Ag2SiS3 (Cmc2_1) was studied in r2SCANh, where its magnetic moment equals 0.0 μ_B/atom.
Within LDA, BaSn2 (P-3m1) is found to have a mass density of 6.25 g/cm³ and a density of states at the Fermi level of 0.08 per eV per atom.
Within r2SCAN+rVV10, Cs3Sn2Br9 (P3m1) is found to have a magnetic moment of 0.0 μ_B/atom.
cotunnite-type SrCl2 was studied in PBE, where its V/N equals 27 A^3/atom. Experiment gives SrCl2 (Fm-3m) a volume of 28.30 Å³/atom (diffraction).
Ba2LuWO6 (I4/mmm) was studied in r2SCAN+U, where its shear modulus equals 79 GPa and its Young's modulus of elasticity equals 204 GPa.
Within HSE06, BaInPbH (P3m1) is found to have a computed band-gap energy of 0.2 eV.
NaAgGa2Te4 (I-4) was studied in r2SCAN, where its V/N equals 32 A^3/atom.
Within r2SCAN+rVV10, TlAl2SbO6 (C2/m) is found to have a magnetic moment of 0.0 μ_B/atom.
Within PBE, NaBiF6 (R-3) is found to have a shear modulus of 6.2 GPa and a Young's modulus of elasticity of 13 GPa.
OsAl2 (I4/mmm) was studied in r2SCAN, where its computed band-gap energy equals 0.5 eV.
Within r2SCAN+rVV10, K2AgFeI6 (C2) is found to have a formation energy of -0.8 eV/atom.
Within r2SCAN+U, Cs2PbMnF6 (R-3m) is found to have a mass density of 5.60 g/cm³ and an energy relative to competing phases of 12 meV per atom.